First-principles data

chalcopyrite As2SnZn
functional: r2SCAN
cell parameter a: 5.864 Å
lattice parameter c: 11.77 Å
ρ: 5.481 g/cc
average nearest-neighbour interatomic distance: 2.505 Å
measured: a = 5.851, c = 11.703 Å (experimental value quoted from earlier work), density = 5.53 g/cm³ (298 K, pycnometry)

wurtzite CdSe, +2.25% shear strain between [1-100] and [0001]
functional: HSE06
calculated VBM–CBM gap: 1.6 eV
measured: unstrained CdSe (P63mc): band gap = 1.74 eV (300 K)

CaF2 (Fm-3m), +2.25% shear strain between [001] and [110]
functional: PET-OMAD-S (machine-learned potential)
average κ_L at room temperature: 8.630 W m-1 K-1
mean phonon thermal conductivity κ_ph at room temperature, excluding phonon-isotope scattering: 8.670 W m-1 K-1
measured: unstrained CaF2 (fluorite, Fm-3m): thermal conductivity = 9.7 W/(m K) (300 K)

AlLaZn (Imm2), -2% biaxial strain in the (001) plane
functional: PBEsol
frequency of the lowest Γ-point optical mode (negative values denote imaginary frequencies): 65.53 cm^-1